formula	system	method	remark	lattice thermal conductivity along b at 300 K by the Boltzmann equation in a learned potential [W/(m K)]	lattice thermal conductivity along c at 300 K by the Boltzmann equation in a learned potential [W/(m K)]	measured
bunsenite (NiO)	temperature: 300	Boltzmann equation in PET-OMat, on a structure that the potential relaxed and DFT didn't	without scattering by spins	32.55	32.55	thermal conductivity = 30 W/(m K) (300 K)
calcite-type FeBO3	temperature: 300	Boltzmann equation in PET-OMat, on a structure that the potential relaxed and DFT didn't	without scattering by spins	15.89	16.67	-